| Compound | Space group | Case | Functional | Remark | Result | expt. |
|---|---|---|---|---|---|---|
| tetragonal GeO2 | - | Fe replacing Ge (Fe_Ge), 12.5% Fe doping | DFT-HSE06 | - | calculated largest gap near E_F 2.096 eV; calculated occupied-unoccupied gap 2.096 eV; net spin magnetisation per cell 2 μB; highest spin moment of any atom 1.751 μB | undoped GeO2 (rutile, P42/mnm): band gap = 4.6 eV (single crystal, spectroscopic ellipsometry) |
| Sc2O2Se | I4/mmm | - | HSEsol | - | calculated largest gap near E_F 1.886 eV; calculated occupied-unoccupied gap 1.886 eV | - |
| HfZr3O8 | P-42m | neutral Hf-on-Zr antisite (site 2 of 2), 24-atom cell | DFT-r2SCAN | - | calculated largest gap near E_F 4.764 eV; calculated occupied-unoccupied gap 4.764 eV | - |
| Sc3InN4 | I4/mmm | - | HSE06+D3(BJ) | - | calculated largest gap near E_F 1.594 eV; calculated occupied-unoccupied gap 1.594 eV | - |
| CdS | I-4m2 | Li replacing Cd (Li_Cd), +2% biaxial strain in the (001) plane, 1/16 doping | AM05 | - | calculated largest gap near E_F 1.259 eV; calculated occupied-unoccupied gap 0.000 eV | undoped CdS (wurtzite, P63mc): band gap = 2.45 eV |
| MgZn3O4 | Amm2 | Ga substituting for Zn (site 2 of 2), 1 in 12 | mBJ | - | calculated largest gap near E_F 2.838 eV; calculated occupied-unoccupied gap 0.000 eV | MgZn3O4 (alloy, P63mc): band gap = 3.83 eV (film, optical absorption) |
| NaCl-type MgSe | - | - | DFT-PBE | - | calculated largest gap near E_F 1.749 eV; calculated occupied-unoccupied gap 1.749 eV | MgSe (zinc blende, F-43m): band gap = 4.05 eV (300 K) |
| Ca8SCl15 | Cm | large pair separation | HSE06+D3(BJ) | - | calculated largest gap near E_F 3.634 eV; calculated occupied-unoccupied gap 1.793 eV; net spin magnetisation per cell 2 μB; highest spin moment of any atom 0.507 μB | - |
| KLi2PS4 | I-42m | - | HSE06@PBE | - | calculated largest gap near E_F 3.511 eV; calculated occupied-unoccupied gap 3.511 eV | - |
| WMoS2Se2 | P-6m2 | neutral antisite Mo on the W sublattice (Mo_W), 24 atoms per supercell | HSE06@PBE | - | calculated largest gap near E_F 1.104 eV; calculated occupied-unoccupied gap 1.104 eV | WMoS2Se2 (alloy, P63/mmc): optical gap = 1.74 eV (nanostructure, UV-Vis absorbance) |
| ordered In0.5Ga0.5N | Cm | - | mBJ | - | calculated largest gap near E_F 1.429 eV; calculated occupied-unoccupied gap 1.429 eV | In0.5Ga0.5N (alloy, wurtzite, P63mc): band gap = 1.75 eV (film, 295 K, optical absorption) |
| WMoS4 | P-6m2 | under +3% of biaxial strain in the (0001) plane | DFT-HSE06 | - | calculated largest gap near E_F 0.921 eV; calculated occupied-unoccupied gap 0.921 eV | unstrained WMoS4 (alloy, P63/mmc): band gap = 1.4 eV (photoluminescence at ambient conditions) |
| WO3 | P-42_1m | - | optB88-vdW | - | calculated largest gap near E_F 1.071 eV; calculated occupied-unoccupied gap 1.071 eV | WO3 (phase not stated): band gap = 2.8 eV (indirect, approximate) |
| ordered PbS0.5Se0.5 | R-3m | - | DFT-HSE06 | - | calculated largest gap near E_F 0.849 eV; calculated occupied-unoccupied gap 0.849 eV | PbS0.5Se0.5 (alloy, Fm-3m): band gap = 0.33 eV (300 K) |
| K3TaO8 | I-42m | Nb replacing Ta (Nb_Ta), 1 of 4 replaced | DFT-HSE06 | - | calculated largest gap near E_F 4.846 eV; calculated occupied-unoccupied gap 4.846 eV | - |
| ordered GaSe0.625S0.375 | P1 | Br replacing S (Br_S) (site 2 of 3), 1 of 6 replaced | MS2 | doubtful: the moment doesn't fit the electron count, so bands are partly filled on this k-mesh | calculated largest gap near E_F 0.684 eV; calculated occupied-unoccupied gap 0.000 eV | - |